HSE gives MgCuInSn (space group P3m1) an energy of formation of -0.06 eV/atom.

MACE-MPA-0 (machine-learned potential) predicts that Sc2Te (space group P-3m1) has an energy of formation of -0.61 eV/atom.

rVV10 gives HfZrSe2Te2 (space group Pm) an energy of formation of -1.04 eV/atom.

r2SCAN+D3(BJ)-ATM predicts that LaZrZn6 (space group P-6m2) has an energy of formation of -0.24 eV/atom.

revTPSS gives KSnH (space group Ama2) (remark: doubtful: it includes the strain energy of another functional's geometry) an energy of formation of -0.20 eV/atom.

PET-OMat-S (machine-learned potential) gives Al5P2As2Sb (space group R3m) an energy of formation of -0.43 eV/atom.

MS0 gives HfZrTa2Ge2 (space group I4mm) (remark: doubtful: it includes the strain energy of another functional's geometry) an energy of formation of -0.66 eV/atom.

PET-OMat-S (machine-learned potential) predicts that Hf3Co3Ni3In2Ga (space group Imm2) has an energy of formation of -0.38 eV/atom.

HSE gives D019 Ti3Ga an energy of formation of -0.34 eV/atom.

rSCAN predicts that Ti2Si3 (space group Fdd2) (remark: doubtful: it includes the strain energy of another functional's geometry) has an energy of formation of -0.50 eV/atom.

LAK predicts that CsMg4P2As (space group P4/mmm) has an energy of formation of -0.76 eV/atom.

HSE predicts that La2Al2S (space group R-3m) has an energy of formation of -1.28 eV/atom.

DFT-LDA predicts that TiSiTaC3 (space group Imm2) (remark: doubtful: it includes the strain energy of another functional's geometry) has an energy of formation of -0.22 eV/atom.

GGA-PBEsol gives TiNbCo4Al2 (space group Pmm2) an energy of formation of -0.28 eV/atom.

PET-OMAD-S (machine-learned potential) gives Cd3Sn3S2Se4 (space group P-3m1) an energy of formation of -0.46 eV/atom.

r²SCAN gives ZnTl2SnP4 (space group I-42m) an energy of formation of -0.05 eV/atom.

DFT-LDA gives PbGe5Si2 (space group Pmm2) (remark: doubtful: it includes the strain energy of another functional's geometry) an energy of formation of 0.12 eV/atom.

r²SCAN gives TaWMo2P4 (space group Pmm2) an energy of formation of -0.70 eV/atom.

r2SCAN+SOC gives Nb4Rh (space group R-3m) an energy of formation of -0.18 eV/atom.

DFT-LDA gives Ba2NCl (space group R-3m) an energy of formation of -1.59 eV/atom.

LAK gives In2Al2N3As (space group Pmm2) (remark: doubtful: it includes the strain energy of another functional's geometry) an energy of formation of -0.50 eV/atom.

r2SCAN+D3(BJ) predicts that BiTeI (space group C2/m) has an energy of formation of -0.50 eV/atom. In the lab, BiTeI (P3m1) shows a formation enthalpy of -82.58 kJ/mol (298 K, EMF data of Aliev and Babanly 2008).

r²SCAN predicts that ZnN2 (space group C2/m) has an energy of formation of 0.27 eV/atom.

HSE gives Sr2Cu3Ge (space group R-3m) (remark: doubtful: it includes the strain energy of another functional's geometry) an energy of formation of -0.06 eV/atom.

r²SCAN predicts that MgMoBr6 (space group R-3) has an energy of formation of -1.13 eV/atom.

HSE gives Hf2TaNbSiGe (space group C2/c) an energy of formation of -0.74 eV/atom.

r²SCAN predicts that Ag2CdSnTe3Se (space group Cm) has an energy of formation of -0.30 eV/atom.

r²SCAN predicts that BaLaZn3In (space group P3m1) has an energy of formation of -0.41 eV/atom.

GGA-PBEsol gives TaMo2S5Se (space group P3m1) (remark: doubtful: it includes the strain energy of another functional's geometry) an energy of formation of -1.03 eV/atom.

rMS-RPBEl predicts that Cs2SeF2Br3Cl (space group Fmm2) has an energy of formation of -1.35 eV/atom.

r2SCAN+D3(BJ) predicts that Ge2Sb2O (space group Cmc21) has an energy of formation of -0.27 eV/atom.

MACE-MPA-0 (machine-learned potential) gives Ta4Cr (space group R-3m) an energy of formation of 0.05 eV/atom.